DFT results

V5Se4 [C2/m] was studied in r2SCAN, where its average volume per atom equals 18 Å³ per atom.

In2BiSe [I41/amd] was studied in r2SCAN+rVV10, where its average volume per atom equals 27 Å³ per atom.

Within r2SCAN, Cs8Hg7CrH8F48 [Cm] is found to have an average volume per atom of 16 Å³ per atom.

La3B2N5 [P21/c] was studied in r2SCAN, where its average volume per atom equals 14 Å³ per atom. In experiments on La3B2N5 (P21/c), the volume is 13.70 Å³/atom (diffraction).

Within r2SCAN, Ho6Ga2Al [Immm] is found to have an average volume per atom of 26 Å³ per atom.

Ba2Mg16Ga [C2/m] was studied in r2SCAN, where its average volume per atom equals 26 Å³ per atom.

CuMg2AlSe4 [Pmn21] was studied in r2SCAN+rVV10, where its average volume per atom equals 24 Å³ per atom.

Li2BaSb2 [I4/mmm] was studied in r2SCAN+rVV10, where its average volume per atom equals 27 Å³ per atom.

Within r2SCAN, Ag2CuSbS4 [I-42m] is found to have an average volume per atom of 22 Å³ per atom.

Within r2SCAN+rVV10, Ag3SbTe3 [R-3] is found to have an average volume per atom of 27 Å³ per atom.

Y15ScAu16 [Fm-3m] was studied in r2SCAN, where its average volume per atom equals 23 Å³ per atom.

Within r2SCAN, SrInP [P4/nmm] is found to have an average volume per atom of 29 Å³ per atom.

Within r2SCAN, Mg2ZnSb2 [P3m1] is found to have an average volume per atom of 25 Å³ per atom.

Within r2SCAN, HfTaVN [P4/nmm] is found to have an average volume per atom of 14 Å³ per atom.

Within r2SCAN, Zr6O2N [P-31m] is found to have an average volume per atom of 16 Å³ per atom.

TiSn2O4 [P42/mbc] was studied in r2SCAN, where its average volume per atom equals 15 Å³ per atom.

half-Heusler LiMgSb was studied in HSE06, where its average volume per atom equals 24 Å³ per atom.

Within r2SCAN+rVV10, Zr3NbO [Pm-3m] is found to have an average volume per atom of 18 Å³ per atom.

Within r2SCAN+U, ilmenite-type CoTiO3 is found to have an average volume per atom of 10 Å³ per atom. Experiment gives it a volume of 10.31 Å³/atom (diffraction).

Within PBEsol, TiW3 [Fm-3m] is found to have an average volume per atom of 16 Å³ per atom.

Within r2SCAN, Cu2Sb [P4/nmm] is found to have an average volume per atom of 16 Å³ per atom. When it is measured, the volume is 16.28 Å³/atom (diffraction).

Within HSE06, HgSO4 [Pmn21] is found to have an average volume per atom of 13 Å³ per atom. Experimentally, it has a volume of 12.59 Å³/atom (diffraction).

Within HSE06, GaTaO3 [C2/m] is found to have an average volume per atom of 18 Å³ per atom.

Within r2SCAN, CoAl3 [C2/m] is found to have an average volume per atom of 14 Å³ per atom.